crystal & symmetry & system & functional & remark & result & measured \\
\hline
CoZnSn$_2$O$_6$ & R3 & - & r2SCAN & - & largest local spin magnetic moment μ$_{spin}$ 2.634 Bohr magnetons & - \\
TiVBr$_6$ & P-31m & - & revTPSS & - & largest local spin magnetic moment μ$_{spin}$ 2.187 Bohr magnetons & - \\
MgVBr4 & P2/m & - & r2SCAN+D3(BJ)-ATM & - & largest local spin magnetic moment μ$_{spin}$ 2.700 Bohr magnetons & - \\
Ba$_6$CoNi$_2$Ge$_3$ & Cm & - & HSEsol & doubtful & largest local spin magnetic moment μ$_{spin}$ 1.976 Bohr magnetons; alloy formation enthalpy from the R3m parent compounds Ba$_2$NiGe and Ba$_2$CoGe 5.496 meV/atom & - \\
Mg$_3$Mn$_3$Se$_4$Te$_2$ & P3m1 & +3% biaxial (0001) strain at constant perpendicular cell length & v2-sregTM & not the ground state & largest local spin magnetic moment μ$_{spin}$ 4.439 Bohr magnetons & - \\
cobalt metavanadate & C2/m & - & optB86b-vdW & - & largest local spin magnetic moment μ$_{spin}$ 2.413 Bohr magnetons & ordered moment 4.77 μB (for Co, including a large orbital part, at 4 K, by neutron diffraction, on a powder) \\
iron(III) niobate & Pnc2 & - & BLYP+U & not the ground state & largest local spin magnetic moment μ$_{spin}$ 4.253 Bohr magnetons & - \\
RbCrF$_6$ & R-3 & under biaxial strain of -1.2% in the (0001) plane & mBJ & - & largest local spin magnetic moment μ$_{spin}$ 0.819 Bohr magnetons & - \\
NaFeO$_6$I & P312 & - & TASK & - & largest local spin magnetic moment μ$_{spin}$ 3.562 Bohr magnetons & - \\
CdNiC$_2$O$_6$ & R-3 & under biaxial strain of +2% in the (0001) plane & TASK & - & largest local spin magnetic moment μ$_{spin}$ 1.750 Bohr magnetons & - \\
cubic cesium sodium iron chloride & - & applied [001]–[110] shear of +1.5% & revTPSS & - & largest local spin magnetic moment μ$_{spin}$ 1.136 Bohr magnetons & unstrained Cs2NaFeCl6 (Fm-3m): ordered moment 3.4 μB (for Fe, 1.5 K, neutron powder diffraction) \\
NiCN2 & Cmcm & - & PBEsol+SOC & - & largest local spin magnetic moment μ$_{spin}$ 0.996 Bohr magnetons; maximum on-site orbital magnetic moment (absolute value) 0.081 Bohr magnetons & - \\
MnZn3Te4 & P-42m & +0.8% biaxial strain in the (110) plane & LDA & - & largest local spin magnetic moment μ$_{spin}$ 4.664 Bohr magnetons & - \\
manganese thiogallate & I-4 & +3% biaxial (001) strain at constant perpendicular cell length & DD-r2SCANH & - & largest local spin magnetic moment μ$_{spin}$ 4.549 Bohr magnetons & - \\
MgVO3 & Cmcm & -1% uniaxial strain along [001] & PBEsol+U & - & largest local spin magnetic moment μ$_{spin}$ 1.038 Bohr magnetons & - \\
CaMnF6 & R-3 & -4.5% uniaxial strain along [0001], other dimensions held & PBEsol & - & largest local spin magnetic moment μ$_{spin}$ 2.477 Bohr magnetons; E(ε) − E(0) 3.903 meV/atom; stress along the uniaxial loading direction (positive for tension) -1.897 GPa & - \\
InFeF$_6$ & P-1 & -1% strain applied along the [11-20] axis & PBEsol0 & - & largest local spin magnetic moment μ$_{spin}$ 4.267 Bohr magnetons & - \\
Cu$_2$SnSiO$_6$ & Pmm2 & applied [100]–[010] shear of +2.25% & SCAN & not the ground state & largest local spin magnetic moment μ$_{spin}$ 0.706 Bohr magnetons & - \\
K2FeGeTe4 & I-42m & -0.5% uniaxial strain along [001] & M06-SX & - & largest local spin magnetic moment μ$_{spin}$ 3.636 Bohr magnetons; E(ε) − E(0) 0.287 meV/atom; stress along the uniaxial loading direction (positive for tension) -0.275 GPa & - \\
CoBi2O6 & P-31m & - & r2SCAN & - & largest local spin magnetic moment μ$_{spin}$ 2.707 Bohr magnetons & - \\
La$_2$Mn$_2$O$_3$Te$_2$ & I4/mmm & -2.4% biaxial (100) strain at constant perpendicular cell length & LDA+U & - & largest local spin magnetic moment μ$_{spin}$ 4.423 Bohr magnetons & - \\
Ba$_2$RuInO$_6$ & Fm-3m & under biaxial strain of +1% in the (111) plane & r2SCAN & not the ground state & largest local spin magnetic moment μ$_{spin}$ 1.766 Bohr magnetons; E(ε) − E(0) 2.480 meV/atom; average of the two in-plane principal stresses (tension taken as positive) 2.833 GPa & - \\
NiMoO3 & R-3 & +1% biaxial strain in the (0001) plane & HSE06 & doubtful: the run may have ended in a false, metastable or unconverged electronic or spin state & largest local spin magnetic moment μ$_{spin}$ 1.626 Bohr magnetons & - \\
Cu2MnSiSe4 & I-42m & +1.6% biaxial strain in the (001) plane, other dimensions held & r2SCAN & - & largest local spin magnetic moment μ$_{spin}$ 4.469 Bohr magnetons; E(ε) − E(0) 5.093 meV/atom; average of the two in-plane principal stresses (tension taken as positive) 2.274 GPa & - \\